wurtzite ZnS [P63mc]; HSE06; cell volume per atom: 20.0 Å³ per atom; vs experiment: volume = 19.81 Å³/atom (diffraction)
TiNbMo2O6 [R3]; PET-OMat-S (machine-learned potential) (remark: doubtful: it relaxed to a cell whose proportions differ from the given one's by over 8%); cell volume per atom: 11.8 Å³ per atom
AsLa2Te [Cmme]; PET-MAD-S 1.6 (machine-learned potential); cell volume per atom: 31.9 Å³ per atom
AsB4NP2 [P3m1], 10 GPa; HSE06; cell volume per atom: 10.2 Å³ per atom
Mo3S2Se4Te2Ti [P3m1]; rev-vdW-DF2; cell volume per atom: 21.0 Å³ per atom
BaCaMg4Sb4 [Cmme]; PBEsol; cell volume per atom: 28.6 Å³ per atom
AsBGa4N4 [R3m]; rev-vdW-DF2; cell volume per atom: 12.8 Å³ per atom
Al7As4Sb3 [R3]; HSE06; cell volume per atom: 25.5 Å³ per atom